InGa2N2As [I-4m2] was studied in PBE, where its lattice parameter a equals 3.615 Å, its cell length c equals 15.42 Å, its density equals 5.886 g/cm3 and its mean distance to the closest neighbouring atom equals 2.151 Å.
Within PBEsol, NbVNi6 [C2/m] (-2% uniaxial strain along [001]) is found to have a lattice parameter a of 8.081 Å, a b lattice parameter of 3.571 Å, a cell length c of 6.925 Å, a density of 9.118 g/cm3, a mean distance to the closest neighbouring atom of 2.459 Å and a smallest first-neighbour distance of niobium of 2.533 Å.
Within r²SCAN+rVV10, ordered In2S1.5Te1.5 [C2/m] (under biaxial strain of -1% in the (100) plane) is found to have a lattice parameter a of 20.18 Å, a b lattice parameter of 3.925 Å, a cell length c of 6.992 Å, a density of 5.653 g/cm3, a mean distance to the closest neighbouring atom of 2.660 Å and a smallest first-neighbour distance of tellurium of 2.796 Å.
In experiments on Ca2N3V (C2/c), a = 5.595, b = 10.41, c = 11.622 Å (powder, 293 K, diffraction, on the paper's own axes). Ca2N3V [C2/c] (under biaxial strain of +2.25% in the (001) plane) was studied in PBEsol, where its lattice parameter a equals 5.667 Å, its b lattice parameter equals 10.55 Å, its cell length c equals 11.35 Å, its density equals 3.389 g/cm3, its mean distance to the closest neighbouring atom equals 1.995 Å and its smallest first-neighbour distance of vanadium equals 1.741 Å.
Within PBE, Ag2Cu3NiSn2 [Pm] (under biaxial strain of -3% in the (100) plane) is found to have a lattice parameter a of 5.113 Å, a b lattice parameter of 4.332 Å, a cell length c of 5.706 Å, a density of 9.234 g/cm3, a mean distance to the closest neighbouring atom of 2.669 Å and a smallest first-neighbour distance of tin of 2.693 Å.
Within PBE+U, MgFeB3O7 [Cmme] is found to have a lattice parameter a of 7.866 Å, a b lattice parameter of 11.85 Å and a cell length c of 4.525 Å.
Within r2SCAN, AlAsGaN [P3m1] is found to have a lattice parameter a of 3.583 Å, a cell length c of 5.948 Å, a density of 4.662 g/cm3, a mean distance to the closest neighbouring atom of 2.058 Å, a smallest first-neighbour distance of nitrogen of 1.876 Å and a maximum first-shell N–neighbour separation r_max of 1.876 Å.
As measured, PbS (Fm-3m) has a = 5.94 Å (300 K) and a density of 7.6 g/cm³ (rock salt, 300 K). galena (PbS) [Fm-3m] was studied in PBEsol, where its lattice parameter a equals 5.902 Å, its density equals 7.730 g/cm3, its mean distance to the closest neighbouring atom equals 2.951 Å, its smallest first-neighbour distance of lead equals 2.951 Å and its maximum first-shell Pb–neighbour separation r_max equals 2.951 Å.
In4Sb3Bi [Pmm2] was studied in PBEsol, where its lattice parameter a equals 4.651 Å, its b lattice parameter equals 9.320 Å, its cell length c equals 6.547 Å, its density equals 6.048 g/cm3, its mean distance to the closest neighbouring atom equals 2.835 Å and its smallest first-neighbour distance of antimony equals 2.822 Å.
F7MnTl2V [Imma] was studied in PBE+U, where its lattice parameter a equals 7.957 Å, its b lattice parameter equals 11.06 Å and its cell length c equals 8.495 Å.
Within r2SCAN, Ga5InN6 [Cm] is found to have a lattice parameter a of 11.98 Å, a b lattice parameter of 3.242 Å, a cell length c of 7.738 Å, a density of 6.271 g/cm3, a mean distance to the closest neighbouring atom of 1.961 Å and an interaxial angle β in the conventional cell of 105.2 degrees.
Within r2SCAN, Br5ClRb6 [C2/m] is found to have a lattice parameter a of 11.61 Å, a b lattice parameter of 8.197 Å, a cell length c of 9.154 Å, a density of 3.811 g/cm3, a mean distance to the closest neighbouring atom of 3.520 Å and an interaxial angle β in the conventional cell of 108.5 degrees.